* (11-20) ScMgS2 surface (R-3m), 9.0 Å thick film: LDA WF 3.36 eV
* eulytite (Bi4Si3O12), substitutional Rh on the Si site, site fraction 1/6: HSE06 (remark: doubtful) calculated largest eigenvalue gap in the neighborhood of the Fermi level 2.317 eV; vs observed: undoped Bi4Si3O12 (I-43d): optical gap = 4.35 eV (single crystal, transmission cut-off wavelength)
* (10-10) Pt2Sc3 surface (P-3m1), 11.8 Å thick film: PBEsol DOS within ~0.2 eV of E_F 0.823 states/eV per atom
* Zn8Mg3Ca (Cm), substitutional Cd on the Mg site (next to 3 Ca, 1 Mg and 12 Zn), site fraction 1/9: PBEsol DOS within ~0.4 eV of E_F 0.305 states/eV per atom
* (10-11) Co6HfSi6 surface (P6/mmm), 11.0 Å thick film: PBEsol DOS within ~0.2 eV of E_F 0.622 states/eV per atom
* MnCoNi6 (C2/m), neutral Co vacancy, 32-atom cell: HSE06 DOS within ~0.4 eV of E_F 0.289 states/eV per atom, spin polarization around the Fermi energy -24.67 %, largest local magnetic moment (spin contribution) 3.932 μB
* (110) ZnRhRuV surface (F-43m), 8.4 Å thick film: HSE06 (remark: doubtful: it includes the strain energy of another functional's geometry) surface energy σ 2.67 J/m^2
* MgGaAlSe2Te2 (C2): HSE06 calculated bandgap energy 2.45 eV
* TiSi2 (C2/c), substitutional Be on the Si site (12-fold site), site fraction 1/20: SCAN+rVV10 (remark: doubtful: it includes the strain energy of another functional's geometry) energy of substitution -0.10 eV
* HfZrCu6 (Pmm2), Au substituting for Cu (site 3 of 4), 1 in 24: HSE06 energy of substitution -0.67 eV
* FeRbS2O8 (P-3), substitutional N on the O site (4-fold site), site fraction 1/24: PBEsol+DMFT (remark: not the ground state) largest long-lived d-shell local moment in the paramagnetic state 4.716 μB, max. d-shell μ_inst 4.743 μB
* BiPt2Y2 (P4/mbm), substitutional La on the Y site, site fraction 1/12: HSE06 DOS within ~0.4 eV of E_F 0.334 states/eV per atom
* (11-20) Ga2Zn2LaCa2 surface (R-3m), 6.6 Å thick film: r²SCAN DOS within ~0.2 eV of E_F 0.833 states/eV per atom
* (101) SnAu2 surface (I4/mmm), 17.0 Å thick film: r²SCAN WF 4.25 eV
* PdRb2F3Br (Amm2): PBEsol calculated minimum vertical band gap 1.375 eV
* RbSb (P21/c), S substituting for Sb (8-fold site), 1 in 16: PBEsol energy of substitution -0.43 eV
* ScSbO4 (P21/c): MACE-MPA-0 (machine-learned potential) modulus of rigidity (Hill average) 90.06 GPa, Young's modulus (Voigt–Reuss–Hill average) 229.1 GPa, Poisson's ratio (Voigt–Reuss–Hill average) 0.272, longitudinal sound velocity v_l (polycrystalline) 7.420 km s⁻¹, isotropic aggregate V_S 4.153 km s⁻¹, elastic Debye temperature θ_D 597.4 K
* InAg2Au (I4/mmm), substitutional Mg on the Ag site, site fraction 1/18: r²SCAN DOS within ~0.4 eV of E_F 0.281 states/eV per atom
* ZnTe (P6422), substitutional Nb on the Zn site, site fraction 1/12: PBEsol total magnetic moment per cell 2.999 μB, largest local magnetic moment (spin contribution) 1.829 μB
* NiCu3 (R-3m): r2SCAN+rVV10 DOS within ~0.4 eV of E_F 0.644 states/eV per atom
* Ir5Ta (Cmmm): PBEsol DOS within ~0.2 eV of E_F 0.596 states/eV per atom, modulus of rigidity (Hill average) 218.8 GPa, Young's modulus (Voigt–Reuss–Hill average) 545.6 GPa, Poisson's ratio (Voigt–Reuss–Hill average) 0.247, longitudinal sound velocity v_l (polycrystalline) 5.461 km s⁻¹, isotropic aggregate V_S 3.166 km s⁻¹
* MnFe2Al (F-43m), neutral Al vacancy, 32-atom cell, from the pure elements: PBEsol (remark: doubtful) defect formation energy 3.28 eV
* AlCu6Co (R-3m): r²SCAN E_form -0.01 eV atom⁻¹
* Li2BaCaP2 (P-3m1), Rb substituting for Ba, 1 in 4: r²SCAN a-axis length 4.423 Å, avg. dopant–NN distance (14 neighbors) 3.592 Å, per-atom volume change ΔV/V_0 0.841 %